First-principles data

BaPbSi2O6 (Cmcm)
functional: HSE06
theoretical band gap E_g: 5.14 eV

AlBiO₆Sr₃ (P2₁/c, #14)
functional: HSE06
theoretical band gap E_g: 3.08 eV

F₆Fr₂GdTl (Fm3̄m, #225)
functional: HSE06
theoretical band gap E_g: 5.80 eV

Mn₂O₅Sr₂ (Cmmm, #65)
functional: r2SCAN+U
theoretical band gap E_g: 1.15 eV

RbK2PrV2O8 (P-3m1)
functional: HSE06
remark: 4f levels left out
theoretical band gap E_g: 4.98 eV

O₁₂Rh₂Se₄Sr (P2/m, #10)
functional: HSE06
theoretical band gap E_g: 3.25 eV

C₈H₁₀O₄ (P1̄, #2)
functional: HSE06
theoretical band gap E_g: 5.37 eV

LiN₄OsSr₂ (P2₁/m, #11)
functional: HSE06
theoretical band gap E_g: 0.86 eV

PS₂Se₂Y (P1̄, #2)
functional: HSE06
theoretical band gap E_g: 2.28 eV

GaNbO₆Sr₂ (I4/m, #87)
functional: GW (G₀W₀@r2SCAN)
theoretical band gap E_g: 5.46 eV
measured: band gap = 3.8 eV (powder, diffuse reflectance)

Ir₄NbRh (Cmmm, #65)
functional: HSE06
theoretical band gap E_g: 0.00 eV

Tl2SrBr4 (C2/m)
functional: HSE06
theoretical band gap E_g: 3.99 eV

Rb₂S₃U (C2/m, #12)
functional: HSE06
theoretical band gap E_g: 2.58 eV

Ni₄PdPt (Pmmm, #47)
functional: HSE06
theoretical band gap E_g: 0.00 eV

AlFeMg₃₀O₃₂ (P4/mmm, #123)
functional: HSE06
theoretical band gap E_g: 1.64 eV

CdP₃ (Pmmn, #59)
functional: r²SCAN
theoretical band gap E_g: 0.00 eV

KOsTeO6 (P312)
functional: HSE06
theoretical band gap E_g: 2.08 eV

ZrH2I2Br2 (C2/m)
functional: r2SCAN+rVV10
theoretical band gap E_g: 1.34 eV

CoMoO₆Sr₂ (C2/m, #12)
functional: HSE06
theoretical band gap E_g: 2.52 eV

Fe5NiAl6 (Cmmm)
functional: r²SCAN
theoretical band gap E_g: 0.00 eV

B₅CuO₁₀Tb (Ibam, #72)
functional: HSE06
remark: 4f levels left out
theoretical band gap E_g: 4.38 eV

ordered Ba₀.₅Ca₀.₅Au₂ (P6/mmm, #191)
functional: HSE06
theoretical band gap E_g: 0.00 eV

AgAuBaF₆ (C2, #5)
functional: HSE06
theoretical band gap E_g: 1.85 eV

Cs4NaMn3Br12 (Im-3m)
functional: HSE06
theoretical band gap E_g: 0.00 eV